Simulation summary

Compound	Symmetry	System	Method	Remark	Result	expt.
Ag1 Li2 Sn1	No. 225	-	rVV10	-	density of states N(E) averaged over approximately EF ± 0.2 eV 0.308 states/eV per atom; average Fermi velocity 10.30 10⁵ m/s; Hill shear modulus 17.20 GPa; Hill Young's modulus EH 45.26 GPa; elastic stiffness constant C11 47.55 GPa; elastic stiffness constant C12 37.64 GPa	-
Cu2 Ni1	No. 225	-	DFT-PBEsol	-	E_form 0.50 eV per atom	-
Cu2O	Pn-3m	-3% uniaxial strain along [111]	GW (G₀W₀@PBE)	-	computed band gap Eg 1.22 eV	unstrained Cu2O (Pn-3m): band gap = 2.0 eV (0 K)
Ni1 Ru2	No. 164	-	DFT-PBEsol	-	cell volume per atom 12.6 Å³ per atom	-
As1 Nb2 P1	No. 7	uniaxial strain ∥ [100]: -1%	DFT (r2SCAN)	-	unit cell dimension a 4.760 angstrom; lattice parameter b 4.808 angstrom; c 6.290 angstrom; density 7.270 g/cm^3; avg. NN distance rNN 2.554 angstrom; minimum first-shell distance around As 2.563 angstrom	-
hexagonal trilithium phosphide	No. 194	-	PBE+D3	-	softest optical mode frequency at q = 0 (negative if unstable) 129.4 cm^-1	-
Nb1 O8 Ti1 V2	No. 47	under 10 GPa	DFT-PBEsol	-	unit cell dimension a 2.897 angstrom; lattice parameter b 6.420 angstrom; c 6.470 angstrom; density 5.115 g/cm^3; avg. NN distance rNN 1.928 angstrom; minimum first-shell distance around V 1.924 angstrom	-
silicon dioxide	No. 56	-	DFT-PBEsol	-	cell volume per atom 13.8 Å³ per atom	SiO2 (P3221): volume = 12.55 Å³/atom (diffraction)
Ge3 N8 Si3	No. 5	-	GLLB-SC	-	computed band gap Eg 4.41 eV	-
KSbS2	R-3m	-	DFT (LDA)	-	cell volume per atom 24.6 Å³ per atom	-
Ge1 Mn2 Si1 V2	No. 99	-	SevenNet-l3i5 (machine-learned potential)	not the ground state	cell volume per atom 13.0 Å³ per atom	-
lanthanum(III) oxide	No. 60	-	DFT (r2SCAN)	-	cell volume per atom 17.2 Å³ per atom	La2O3 (Ia-3): volume = 18.62 Å³/atom (diffraction)
Hg1 K4 P2	No. 166	-	DFT-PBE	-	cell volume per atom 36.7 Å³ per atom	volume = 35.78 Å³/atom (diffraction)
Al2 As3 Ga1	No. 44	+1% equibiaxial strain in (001)	DFT-PBEsol	-	hole effective mass mh* harmonically averaged over directions 0.174 mₑ; ΔE vs. the undeformed cell 1.469 meV atom⁻¹; half-trace of the in-plane stress tensor (compression negative) 1.056 GPa	-
orthorhombic germanium(II) sulfide	-	-	PBE0	-	computed lowest direct bandgap 2.538 eV	smallest direct gap = 1.6 eV (single crystal, room-temperature absorption)
BaSrTi2O6	Pm	at 6 GPa	PET-MAD-S 1.6 (machine-learned potential)	-	cell volume per atom 12.0 Å³ per atom	-